Simulation summary

[LDA] Ga2 Mg1 N4 Si1 [I4̄2m]: volume = 10.8 A^3/atom
[OFR2] Cu1 Ga1 Zn2 [Pmm2]: volume = 13.7 A^3/atom
[r2SCAN] ordered Cd₀.₂₅Zn₀.₇₅Se₀.₅Te₀.₅ [R3m], +1.5% uniaxial strain along [11-20]: volume = 27.3 A^3/atom
[r2SCAN-L] Mo1 Nb2 Ru9 [P3̄m1]: volume = 14.6 A^3/atom
[vdW-DF2] Ag1 Ga1 Sr1 Zn1 [Cm]: volume = 26.6 A^3/atom
[PBEsol] SiSn [Pmma]: volume = 26.6 A^3/atom
[r2SCAN] CaZrHf2O7 [C2], +1% biaxial strain in the (001) plane: volume = 15.6 A^3/atom
[r2SCAN] SrNbO3 [Imma]: volume = 13.1 A^3/atom [experiment: SrNbO3 (Pnma): volume 13.07 Å³/atom (diffraction)]
[PBEsol] gadolinium niobate (GdNbO₄) [I4₁/amd]: volume = 14.8 A^3/atom
[PBEsol] Cd2 Mg1 Se2 Te1 [Cm]: volume = 29.4 A^3/atom
[LDA] YAgSn2S4 [P2/m], -2% uniaxial strain along [001]: volume = 21.5 A^3/atom
[r2SCAN] CuPdSn8 [C222]: volume = 24.0 A^3/atom
[r2SCAN] ZnNi2Cu3 [P6/mmm]: volume = 12.5 A^3/atom
[PET-OMAD-S (machine-learned potential)] Hf1 Mg2 O4 [Imma]: volume = 11.7 A^3/atom
[r2SCAN+rVV10] Hg1 Se2 Sn1 [R3m]: volume = 29.9 A^3/atom
[r2SCAN-L] BeZn3Se2Te2 [Pmm2], at 1.5 GPa: volume = 23.6 A^3/atom
[PET-OMAD-S (machine-learned potential)] Lu4CS3 [I4/mmm]: volume = 18.1 A^3/atom
[LDA] barium hexafluorostannate (BaSnF₆) [R3̄m]: volume = 14.1 A^3/atom
[mBEEF] Cu3Sn [Pm-3m]: volume = 13.7 A^3/atom [experiment: Cu3Sn (Cmcm): volume 14.28 Å³/atom (293 K, diffraction)]
[vdW-DF2] Hf1 S3 Sn1 Te1 [P3m1]: volume = 28.1 A^3/atom
[BLYP] Ag3 Au1 La2 [Pmm2], at 4 GPa: volume = 25.0 A^3/atom
[MACE-MPA-0+D3(BJ) (machine-learned potential)] Cd1 K1 Li1 O2 [C2/m]: volume = 15.4 A^3/atom
[WC] F6 Li1 Sr1 Zn1 [P312], -0.75% biaxial strain in the (0001) plane: volume = 13.4 A^3/atom
[MACE-MPA-0 (machine-learned potential)] Ag1 Ge1 O4 Sc1 [I4̄]: volume = 17.3 A^3/atom
[PET-MAD-S 1.6 (machine-learned potential)] F6 Ra1 Rb1 [Pm3̄], -2% uniaxial strain along [001]: volume = 15.6 A^3/atom
[HSE06] Al5 As1 N3 P1 [Imm2]: volume = 14.0 A^3/atom
[PBEsol] Zr2NbCN [C2]: volume = 13.8 A^3/atom
[r2SCAN] B3 P2 Sb1 [P3m1]: volume = 13.8 A^3/atom
[PET-MAD-S 1.6 (machine-learned potential)] Bi1 F6 K2 Li1 [R3̄]: volume = 15.4 A^3/atom
[LDA] TiWN [Imma]: volume = 11.6 A^3/atom
[r2SCAN] Al2 Ca1 O6 Ti1 [R3]: volume = 9.8 A^3/atom
[PBEsol] Bi1 I6 In1 Rb2 [R3̄], -3.6% biaxial strain in the (11-20) plane: volume = 44.7 A^3/atom